Computed values

orthorhombic InBa₂O₂N [Cmc2₁]
functional: r2SCAN
volume per atom: 18.8 Å³/atom

tetragonal OsInO₄ [I4₁md], species: O2
functional: r2SCAN
decomposition energy per O₂ released: 2.66 eV per molecule
weight fraction released as O₂ in the first step: 2.2 %

LiAlSi4O10 [P2/c]
functional: r2SCAN
ρ: 2.38 g/cm³
energy above the convex hull of competing phases: 4 meV atom⁻¹
energy of cohesion: 6.29 eV atom⁻¹
observed: density = 2.396 g/cm³ (petalite, single crystal, colourless gem stone)

cubic Cu₄PdGd [F-43m]
functional: r2SCAN
total magnetic moment per atom: 1.25 μB per atom

tetragonal InKSe₂ [I-42d]
functional: HSEsol
ΔEf: -1.00 eV atom⁻¹

rhombohedral AlO₃H₃ [R3c], NSP calculation
functional: r²SCAN+U+rVV10
ρ: 2.74 g/cm³
observed: AlO3H3 (gibbsite, P21/c): density = 2.44 g/cm³

rhombohedral WSr₃O₆ [R-3]
functional: r2SCAN
volume per atom: 16.0 Å³/atom

tetragonal MnO [P4₂/mnm]
functional: r2SCAN
volume per atom: 13.5 Å³/atom
observed: MnO (Fm-3m): volume = 10.96 Å³/atom (diffraction)

zinc-blende CuH, NSP calculation
functional: r²SCAN+rVV10
ΔEf: 0.11 eV atom⁻¹
observed: CuH (P63mc): formation enthalpy = 5.1 kcal/mol (298 K)

trigonal ZrFeCl₆ [P-31c]
functional: a test of r²SCAN+U+rVV10's magnetic order (no splitting calculated)
average altermagnetic splitting ⟨ΔE⟩ from HSE06: 0.000 eV

rhombohedral Y₂Li₃P₃ [R-3m]
functional: r²SCAN+rVV10
volume per atom: 17.6 Å³/atom

tetragonal ReOCl₃ [P4₂/mnm]
functional: r2SCAN
remark: the magnetic order is undecided
maximum local magnetic moment: 0.10 μ_B
magnetisation μ0M: 0.03 T
abs(P(EF)): 13 %
lowest energy among non-FM spin configurations, referenced to FM: 1 meV per magnetic atom